Calculated properties

DFT (PBEsol) run on Zr2FePtSb2 (space group I-42d), neutral Fe interstitial, 24-atom cell finished: net spin magnetization integrated over the cell = 2 μ_B, maximum local spin moment = 1.854 μ_B
GAM run on HfZr3P3O (space group Immm, #71) finished: calculated bandgap energy = 0.00 eV
DFT (r2SCAN) run on TiW7 (space group P-4m2, #115) finished: unit cell dimension a = 5.064 Å, length of lattice vector c = 5.022 Å
hybrid DFT (HSE06) run on Ni3In (space group P63/mmc, #194), substitutional Rh impurity at the In site, site fraction 1/6 (remark: doubtful: it includes the strain energy of another functional's geometry) finished: substitution energy E_sub = 0.37 eV
DFT (LDA) run on WC-type tantalum(III) nitride (remark: doubtful: it includes the strain energy of another functional's geometry) finished: formation enthalpy = -1.56 eV atom⁻¹ [observed: TaN (phase not stated): formation enthalpy = -243.3 kJ/mol (298 K)]
hybrid DFT (HSE06) run on zinc-blende BeS (space group F-43m), Bi substituting for Be, 1 in 16 finished: calculated largest energy gap near the Fermi level = 2.383 eV, calculated occupied-unoccupied gap = 0.000 eV [observed: undoped BeS (F-43m): band gap = 5.5 eV]
rev-vdW-DF2 run on AuGaS2 (space group Ibam, #72) finished: CBM effective mass = 0.23 m_0
optB88-vdW run on thortveitite-type In2Ge2O7 (space group C2/m) finished: calculated largest energy gap near the Fermi level = 2.076 eV, calculated occupied-unoccupied gap = 2.076 eV [observed: band gap = 4.43 eV]
hybrid DFT (HSE06) run on GeSc2Te4(100) surface (space group I-4m2, #119), 5.8 Å thick finished: ionization potential (IP) = 5.19 eV
PET-OMAD-S (machine-learned potential) run on V10CuAu (space group C2/m, #12) finished: V/N = 13.1 A^3/atom
DFT (PBEsol) run on ZnHg2SSe2 (space group Cmc21, #36) finished: θD from the mean sound velocity = 182.4 K
BEEF-vdW run on MgRhCuSn (space group F-43m, #216) finished: density of states N(E) averaged over approximately EF ± 0.4 eV = 0.410 states/eV per atom
DFT (PBEsol) run on Fe5Co6Al, slab model of the (001) surface, thickness ≈ 12 Å, indexed as {110} in the underlying cubic cell, Cu substituted for the outermost Co finished: average nearest-neighbor distance ⟨dNN⟩ = 2.390 Å, height difference Δz between the highest and lowest atoms = 10.19 Å, nearest-neighbour distance from a substitution site to the rest of the slab = 2.424 Å
hybrid DFT (HSE06) run on CaIrB (space group C2/m), (100) surface, 7.0 Å film finished: calculated bandgap energy = 0.00 eV
DFT (r2SCAN) run on MgLa2TiO6 (space group C2/m, #12) finished: unit cell dimension a = 9.626 Å, lattice parameter b = 5.537 Å, length of lattice vector c = 5.593 Å
r²SCAN+SOC run on SnSi7GeC (space group Cm, #8) (remark: doubtful: it includes the strain energy of another functional's geometry) finished: mixing energy relative to SnSi8C and SnGe8C in the Cm structure = -9.295 meV per atom
DFT (r2SCAN) run on Ti5In2Bi (space group I4/mmm, #139), substitutional Cd impurity at the In site, site fraction 1/8 finished: density of states N(E) averaged over approximately EF ± 0.4 eV = 0.914 states/eV per atom
DFT (r2SCAN) run on ScSH(11-20) surface (space group P-6m2, #187), 6.9 Å thick finished: surface energy = 1.18 J/m2
r²SCAN+D3(BJ) run on La4Ti3O12 (space group R-3, #148), substitutional In impurity at the Ti site (site 2 of 2), site fraction 1/6 finished: net spin magnetization integrated over the cell = 1 μ_B, maximum local spin moment = 0.288 μ_B
TASK run on alpha-PbO2-type SnO2 (space group Pbcn) finished: calculated bandgap energy = 3.02 eV [observed: SnO2 (Pbcn): band gap = 3.74 eV (film, optical transmission)]
DFT (PBEsol) run on ordered CdSe0.5Te0.5 (space group P3m1, #156), substitutional Cl impurity at the Te site, site fraction 1/9 finished: substitution energy E_sub = -0.15 eV
DFT (r2SCAN) run on CaPtZn2(11-20) surface (space group R3m, #160), 4.4 Å thick finished: density of states N(E) averaged over approximately EF ± 0.2 eV = 0.527 states/eV per atom
DFT (r2SCAN) run on Ga2Al3As3Sb2(100) surface (space group I-4m2, #119), 8.3 Å thick finished: ionization potential (IP) = 5.03 eV
HSE12s run on RuIn3(100) surface (space group P42/mnm, #136), 14.0 Å thick (remark: doubtful) finished: electron work function = 3.87 eV